Simulation summary

crystal	space group	case	expt.	method	remark	result
Ag3In2Sn2	C2/m, no. 12	-	-	r2SCAN meta-GGA	-	lattice constant a 13.74 Å; lattice constant b 4.813 Å; lattice constant c 5.211 Å; density 8.084 g/cm³; mean distance to the nearest neighbour 2.884 Å; β of the conventional cell 109.5 °
MgSnAt4	-	sheet	-	r2SCAN meta-GGA	-	lattice constant a 4.433 Å; lattice constant b 7.865 Å; height between the outermost atoms 3.721 Å
NiAl5	P-3m1, no. 164	-	-	r2SCAN meta-GGA	-	lattice constant a 2.800 Å; lattice constant c 12.99 Å; density 3.646 g/cm³; mean distance to the nearest neighbour 2.629 Å; shortest distance between two atoms 2.458 Å
Ag2Cr2O7	P-1, no. 2	-	-	r2SCAN meta-GGA	doubtful: a label or description may not fit the structure that was computed	lattice constant a 6.791 Å; lattice constant b 6.982 Å; lattice constant c 7.059 Å
Sc4RhPdGa2	R-3m, no. 166	yttrium dopant on a scandium site (YSc) (next to 4 Ga, 3 Pd and 1 Rh), substitution level 1/16	-	r2SCAN meta-GGA	-	lattice constant a 4.690 Å; lattice constant c 23.03 Å; mean distance from the doped site to its 8 nearest neighbours 2.976 Å; change in volume per atom 1.369 %
ordered In1.5Ga0.5O3	R-3, no. 148	zinc dopant on a gallium site (ZnGa) (site 2 of 2), substitution level 1/4	-	r2SCAN meta-GGA	-	lattice constant a 8.960 Å; lattice constant c 10.58 Å; mean distance from the doped site to its 6 nearest neighbours 2.069 Å; change in volume per atom 0.511 %
PtTe	R-3m, no. 166	tin dopant on a platinum site (SnPt), substitution level 1/14	-	r2SCAN+D3(BJ)	-	lattice constant a 3.992 Å; lattice constant c 20.11 Å; mean distance from the doped site to its 6 nearest neighbours 2.827 Å; change in volume per atom 1.416 %
Y3ScO6	R-3, no. 148	sulfur dopant on an oxygen site (SO) (site 1 of 2), 8.33% S-doped	-	HSE06 hybrid DFT	-	lattice constant a 9.673 Å; lattice constant c 10.97 Å; mean distance from the doped site to its 4 nearest neighbours 2.544 Å; change in volume per atom 5.369 %
LaPd4Al	Cmmm, no. 65	-	-	r2SCAN meta-GGA	-	lattice constant a 5.640 Å; lattice constant b 8.722 Å; lattice constant c 4.431 Å
GeSi11	P31m	Sb substituting for Si (site 5 of 5), 1 in 66	-	r2SCAN meta-GGA	-	lattice constant a 6.687 Å; lattice constant c 6.354 Å; mean distance from the doped site to its 4 nearest neighbours 2.576 Å; change in volume per atom 0.725 %
Ca2ZnNAs	P2_1/m, no. 11	-	-	r2SCAN meta-GGA	-	lattice constant a 6.690 Å; lattice constant b 3.847 Å; lattice constant c 8.010 Å; density 3.960 g/cm³; mean distance to the nearest neighbour 2.209 Å; β of the conventional cell 107.5 °
InGa3Al3Sb7	Imm2	-	-	r2SCAN meta-GGA	-	lattice constant a 4.393 Å; lattice constant b 4.395 Å; lattice constant c 43.47 Å
Al6P2As3Sb	P3m1, no. 156	-	-	r2SCAN meta-GGA	-	lattice constant a 4.012 Å; lattice constant c 19.86 Å
Ta7NbC4	P3m1	-	-	r2SCAN meta-GGA	-	lattice constant a 3.114 Å; lattice constant c 19.77 Å
ordered In0.5Ga0.5S	I4/mcm, no. 140	-	-	r2SCAN meta-GGA	-	lattice constant a 7.891 Å; lattice constant c 5.909 Å
RuCo2Ni	P3m1, no. 156	-	-	r2SCAN meta-GGA	-	lattice constant a 2.564 Å; lattice constant c 8.139 Å
Rh2Si	Pnma, no. 62	tin dopant on a silicon site (SnSi), substitution level 1/8	-	r2SCAN meta-GGA	-	lattice constant a 5.472 Å; lattice constant b 3.960 Å; lattice constant c 7.471 Å; mean distance from the doped site to its 10 nearest neighbours 2.680 Å; change in volume per atom 2.651 %
Au3Sb2	P2_1/c, no. 14	-	-	DFT (PBEsol)	-	lattice constant a 4.242 Å; lattice constant b 8.327 Å; lattice constant c 6.873 Å
RhPtCu2	P4/mmm, no. 123	-	-	r2SCAN meta-GGA	-	lattice constant a 3.847 Å; lattice constant c 3.548 Å
KSb	P2_1/c, no. 14	strontium dopant on a potassium site (SrK) (next to 2 K and 7 Sb), substitution level 1/16	-	DFT (PBEsol)	-	lattice constant a 7.023 Å; lattice constant b 6.982 Å; lattice constant c 13.19 Å; mean distance from the doped site to its 9 nearest neighbours 3.658 Å; change in volume per atom -1.044 %
Mn2CoGa	F-43m, no. 216	titanium dopant on a cobalt site (TiCo), substitution level 1/8	-	r2SCAN meta-GGA	doubtful	lattice constant a 5.924 Å; mean distance from the doped site to its 8 nearest neighbours 2.662 Å; change in volume per atom 1.614 %
TiNb2Ru6Al3	C2/m, no. 12	cadmium dopant on an aluminum site (CdAl) (site 2 of 2), substitution level 1/6	-	r2SCAN meta-GGA	-	lattice constant a 7.530 Å; lattice constant b 13.04 Å; lattice constant c 4.353 Å; mean distance from the doped site to its 8 nearest neighbours 2.733 Å; change in volume per atom 1.498 %
CeSeF	P4/nmm	-	a = 4.09 Å (powder XRD)	DFT (PBEsol)	-	lattice constant a 3.989 Å; lattice constant c 7.136 Å; density 6.965 g/cm³; mean distance to the nearest neighbour 2.688 Å; mean distance from Se to its 13 nearest neighbours 3.218 Å
ScRuGa5	P4/mmm	Ta substituting for Sc, 1 in 4	-	r2SCAN meta-GGA	-	lattice constant a 4.183 Å; lattice constant c 6.654 Å; mean distance from the doped site to its 14 nearest neighbours 2.945 Å; change in volume per atom -1.358 %
ordered Sn0.25Ge0.25Si0.5O2	P-4, no. 81	hydrogen dopant on an oxygen site (HO) (next to 1 Si), substitution level 1/16	-	DFT (PBEsol)	-	lattice constant a 5.077 Å; lattice constant c 7.867 Å; mean distance from the doped site to its nearest neighbour 1.525 Å; change in volume per atom 1.692 %
Ni5AuCu2In4	P3m1, no. 156	-	-	r2SCAN meta-GGA	-	lattice constant a 4.269 Å; lattice constant c 11.09 Å
Ni8AgCu3Sn4	P4/mmm, no. 123	antimony dopant on a tin site (SbSn) (next to 4 Ag, 2 Cu and 8 Ni), substitution level 1/8	-	r2SCAN meta-GGA	-	lattice constant a 4.248 Å; lattice constant c 11.80 Å; mean distance from the doped site to its 14 nearest neighbours 2.797 Å; change in volume per atom 0.104 %
LaIr	P6_3/mmc, no. 194	-	-	r2SCAN meta-GGA	-	lattice constant a 4.480 Å; lattice constant c 5.771 Å
wurtzite GaN	P63mc	As substituting for Ga, 1 in 18	-	r2SCAN meta-GGA	-	lattice constant a 3.182 Å; lattice constant c 5.272 Å; mean distance from the doped site to its 4 nearest neighbours 2.151 Å; change in volume per atom 1.604 %
Ga4Al3N7	R3m, no. 160	carbon dopant on a nitrogen site (CN) (site 7 of 7), 14.3% C-doped	-	r2SCAN meta-GGA	-	lattice constant a 3.142 Å; lattice constant c 54.78 Å; mean distance from the doped site to its 4 nearest neighbours 2.005 Å; change in volume per atom 1.386 %
MgZrPdZn	F-43m	-	-	r2SCAN meta-GGA	-	lattice constant a 6.516 Å; density 6.897 g/cm³; mean distance to the nearest neighbour 2.822 Å; shortest distance between two atoms 2.822 Å
Ta2Se	P4/nmm, no. 129	gallium dopant on a tantalum site (GaTa) (14-fold site), substitution level 1/16	-	r2SCAN+D3(BJ)	-	lattice constant a 3.342 Å; lattice constant c 10.01 Å; mean distance from the doped site to its 14 nearest neighbours 3.017 Å; change in volume per atom -0.324 %